Simulation summary

Formula & Space group & Method & Result & experimental value \\
\hline
orthorhombic YF3 & Pnma & DD-RSH-CAM with spin-orbit coupling & computed smallest vertical gap relative to the band gap E_g, both from DD-RSH-CAM 0.00 eV & - \\
scandium nickel antimonide (Sc5Ni2Sb) & I4/mcm & r²SCAN & volume per atom 20 Å^3/atom & - \\
ordered Hf0.5Zr0.5N & R-3m & r²SCAN & crystallographic density D_x 10.44 g/cm^3; cohesive energy 7.33 eV/atom; total DOS at the Fermi energy 0.31 per eV per atom & - \\
GaAl2N3 & Cmc21 & DD-RSH-CAM with spin-orbit coupling & computed E_gap 5.5 eV & GaAl2N3 (alloy, P63mc): band gap = 4.87 eV (film, optical transmittance and reflectance) \\